Compound  Space group  Case  Method  Result  measured
ordered In₀.₂Ga₀.₈N  P2₁  -  r2SCAN  κL along a at 300 K (BTE, r2SCAN) 70.42 W m-1 K-1; lattice thermal cond. κ_latt ∥ b (T = 300 K, r2SCAN, Boltzmann eq.) 81.98 W m-1 K-1; r2SCAN BTE lattice thermal conductivity along c at 300 K 65.83 W m-1 K-1; phonon mean free path at which the normalized cumulative κL reaches 0.5 (BTE with r2SCAN, T = 300 K) 403.9 nm; Tr(κL)/3 of the isotopically pure material at 300 K (BTE, r2SCAN functional) 79.55 W m-1 K-1; 4ph scattering rate Γ_4ph normalised by the total rate for heat-carrying modes at 300 K (BTE with r2SCAN force constants) 3.6 %  In0.2Ga0.8N (alloy, P63mc): thermal conductivity = 4.7 W/(m K) (film, doped, 125 nm, along c, 295 K, time-domain thermoreflectance)
Al1 La1 O6 Te1  P6̄c2  -  HSE06  net spin moment 0.00 Bohr magnetons per atom  -
Cd1 Co1 F2 Ge8 O40 Si3 Tb11  P3̄m1  -  r2SCAN  ΔEf -2.85 eV atom⁻¹  -
La3 Mg2 O9 Ta1  P2₁/c  -  r2SCAN  B0 144 GPa  -
LiLuTi2O6  R3  -  r2SCAN  shear modulus G 69 GPa; elastic modulus 172 GPa  -
CaCd3Ti2Sn2O12  P1  (110) surface  r2SCAN  surface formation energy 1.28 J/m²  -
Be1 O3 Zn2  Imm2  -  r2SCAN+rVV10  ΔEf -2.06 eV atom⁻¹  -
B1 F4 N1 O1  Pnma  -  BSE on r2SCAN  linear dichroism in O K-edge XAS 10.45 Mb; energy of the first O K-edge peak below the conduction band minimum (BSE) 7.7 eV  -
In1 Ir2 Pt1 Sn2  Amm2  -  r2SCAN  ΔEf -0.34 eV atom⁻¹  -
Cu3 Ga1 S4  P4̄3m  -  r2SCAN  V/N 17.9 Å³ per atom  -
Sc2PbC  R-3m  spin-orbit: if heavy  the Boltzmann equation for a metal (r2SCAN, scaled by Ziman's formula, with PBEsol's spin-orbit correction)  ρph(77 K) from Ziman's formula (r2SCAN, with any SOC correction) 4.84 uOhm cm  -
Cu1 In2 Na1 Te4  I4̄  -  HSE06  computed electronic band gap 1.27 eV  -
Mo2 P1  P2₁/m  (101̄) facet  r2SCAN  surface formation energy 2.41 J/m²  -
InGaAsP  I212121  -  r2SCAN  B0 70 GPa  -
3C-SiC  -  temperature: 300  Boltzmann equation in r2SCAN  average κL (r2SCAN, 300 K) 491.8 W m-1 K-1; smallest eigenvalue of the κL tensor at 300 K (r2SCAN-BTE) 491.76 W m-1 K-1; highest-to-lowest directional ratio of lattice thermal conductivity κl at 300 K obtained by solving the BTE with r2SCAN force constants 1.00; mean phonon Γ/ω at 300 K (r2SCAN BTE) 0.13 %; wave-like tunneling fraction of the lattice thermal conductivity at 300 K from the Boltzmann transport equation with r2SCAN 0.66 %  thermal conductivity = 4.9 W/(cm K) (β)
Hg2SnP2Se  I-4m2  -  HSE06  computed electronic band gap 0.00 eV  -
KBa2Ti2H3O4  I4/mmm  -  r2SCAN  computed electronic band gap 0.00 eV  -
monoclinic Gd₂O₃  -  -  r2SCAN  density 8.32 g/cm³; energy above the lowest-energy combination of other phases 21 meV per atom; cohesive energy (E_coh) 7.01 eV atom⁻¹  density = 8.298 g/cm³ (monoclinic)
In1 O1 Pd2 Ti3  Fd3̄m  -  PBEsol  V/N 14.5 Å³ per atom  -
H2 Mg1  P3̄1m  -  HSE06  V/N 10.0 Å³ per atom  H2 Mg1 (P42/mnm): volume = 10.27 Å³/atom (diffraction)
S1 Se1 Ti1  R3m  -  r2SCAN+rVV10  V/N 20.7 Å³ per atom  -
Ba6ZrO8  Fm-3m  -  HSE06  computed Eg^dir 4.00 eV; computed Eg (with SOC) 3.92 eV  -
N2 O5 Zr4  Cc  -  r2SCAN  ΔEf -3.11 eV atom⁻¹  -
O6 Pd2 Ti1  P2₁/m  -  HSE06  computed Eg^dir 2.62 eV  -
Ni1 O6 Pt2  C2/c  -  r2SCAN+U  V/N 12.5 Å³ per atom  -
RbInSn3Ge2  Cmc21  temperature: 300, bands: hse06  Boltzmann transport at a constant relaxation time (r2SCAN's bands fitted to HSE06's, with spin-orbit coupling)  undoped Seebeck coefficient at 300 K -50 μV K⁻¹  -
Al1 B2  I4₁/amd  -  r2SCAN  shear modulus G 116 GPa; elastic modulus 294 GPa  Al1 B2 (P6/mmm): Young's modulus = 500 GPa (single crystal, platelets, tensile, in platelet plane)
As2 Mg2 Sr1  P3̄m1  (101̄1) facet  r2SCAN+rVV10  ionization energy 3.96 eV  -
Al4 B2 Mo2 Ru1  I4̄m2  -  r2SCAN  ρ(300 K) for 8 nm × 8 nm wire (r2SCAN, SOC-corrected where applicable) 40.2 uOhm cm; Drude relaxation time at 300 K (r2SCAN, with any spin-orbit correction) 25.9 fs; ρph(77 K) from Ziman's formula (r2SCAN, with any SOC correction) 3.14 uOhm cm; r2SCAN plasma energy including any spin-orbit correction 2.37 eV; relative increase in electron-phonon resistivity with temperature at 300 K in r²SCAN (spin-orbit correction included, if any) 0.423 % per K; electrical resistivity anisotropy ratio (max/min) 154.77  -
Ca1 Fe3 Na4 O16 P4  P1̄  -  r2SCAN+U  B0 90 GPa  -
O6 Ta2 Zn1  Pbcn  -  r2SCANh, of the electrons alone, at long wavelengths  birefringence magnitude 0.058; refr. index 2.181  -
LaRu2Si2  I4/mmm  -  r2SCAN  B0 126 GPa  -